Ba$_{2}$RuNbO$_{6}$ (barium ruthenium niobium oxide) (P4/mmm, No. 123) by PBE => lattice constant a 4.099 Å, lattice constant c 8.095 Å
ordered Mg$_{0.8}$Zn$_{0.2}$O (C2/m, No. 12), F dopant on an O site ($\mathrm{F_{O}}$) (next to 4 Mg and 2 Zn), substitution level 1/15 by PBE => lattice constant a 10.14 Å, lattice constant b 3.042 Å, lattice constant c 7.495 Å, mean distance from the doped site to its 6 nearest neighbours 2.272 Å, change in volume per atom 2.975 %
TiNiSi$_{2}$ (titanium nickel silicide) (P4/mmm, No. 123), Ta dopant on a Ti site ($\mathrm{Ta_{Ti}}$), substitution level 1/8 by PBEsol => lattice constant a 3.784 Å, lattice constant c 3.498 Å, mean distance from the doped site to its 12 nearest neighbours 2.646 Å, change in volume per atom 0.772 %
beta-Si$_{3}$N$_{4}$, O dopant on a N site ($\mathrm{O_{N}}$) (site 1 of 2), substitution level 1/16 by PBEsol (remark: doubtful) => lattice constant a 7.620 Å, lattice constant c 2.942 Å
BiSbSeTe$_{2}$ (Pm, No. 6), I dopant on a Te site ($\mathrm{I_{Te}}$) (next to 1 Bi, 2 Sb and 3 Te), I doping level: 25% by PBE+D3(BJ) => lattice constant a 7.509 Å, lattice constant b 4.331 Å, lattice constant c 10.14 Å, mean distance from the doped site to its 6 nearest neighbours 3.445 Å, change in volume per atom 3.684 %
YSc4N5 (I4/mmm), Zr substituting for Y, 1 in 5 by r2SCAN => lattice constant a 3.238 Å, lattice constant c 22.83 Å, mean distance from the doped site to its 6 nearest neighbours 2.238 Å, change in volume per atom -1.149 %
zinc-blende InAs (F$\bar{4}$3m, No. 216), Te dopant on an As site ($\mathrm{Te_{As}}$), substitution level 1/16 by PBE => lattice constant a 6.224 Å, mean distance from the doped site to its 4 nearest neighbours 2.927 Å, change in volume per atom 2.471 %
AlZn (P-6m2), Sn substituting for Al, 1 in 18 by PBEsol => lattice constant a 2.816 Å, lattice constant c 4.592 Å, mean distance from the doped site to its 12 nearest neighbours 2.898 Å, change in volume per atom 2.044 %
Sc$_{2}$Au$_{2}$SnGe (scandium gold tin germanide) (P$\bar{4}$m2, No. 115), Pb dopant on an Au site ($\mathrm{Pb_{Au}}$), Pb doping level: 25% by r2SCAN => lattice constant a 4.667 Å, lattice constant c 6.363 Å, mean distance from the doped site to its 8 nearest neighbours 3.021 Å, change in volume per atom 8.087 %
ZrTa$_{5}$C$_{6}$ (zirconium tantalum carbide) (P$\bar{3}$m1, No. 164), B dopant on a C site ($\mathrm{B_{C}}$) (site 1 of 3), substitution level 1/24 by r2SCAN => lattice constant a 3.184 Å, lattice constant c 15.62 Å, mean distance from the doped site to its 6 nearest neighbours 2.252 Å, change in volume per atom 0.343 %
NbSi2 (P3212) by PBEsol => lattice constant a 4.770 Å, lattice constant c 6.569 Å
Y$_{3}$InP$_{4}$ (yttrium indium phosphide) (Pm$\bar{3}$m, No. 221) by r2SCAN => lattice constant a 5.665 Å
fluorite-type LuH$_{2}$ (Fm$\bar{3}$m, No. 225), N dopant on a H site ($\mathrm{N_{H}}$), substitution level 1/16 by r2SCAN => lattice constant a 5.052 Å, mean distance from the doped site to its 4 nearest neighbours 2.163 Å, change in volume per atom 2.973 %
LaIrSi$_{3}$ (lanthanum iridium silicide) (I4mm, No. 107) by r2SCAN => lattice constant a 4.287 Å, lattice constant c 9.871 Å; vs experimental value: a = 4.282, c = 9.838 Å (diffraction)
delta3-MoN by PBE => lattice constant a 5.743 Å, lattice constant c 5.659 Å; vs experimental value: a = 5.725, c = 5.608 Å (hexagonal, superstructure cell with doubled axes)
ordered Mg$_{0.5}$Zn$_{0.5}$Se (R$\bar{3}$m, No. 166), Ga dopant on a Zn site ($\mathrm{Ga_{Zn}}$), substitution level 1/7 by PBE => lattice constant a 3.857 Å, lattice constant c 18.91 Å, mean distance from the doped site to its 6 nearest neighbours 2.709 Å, change in volume per atom 0.682 %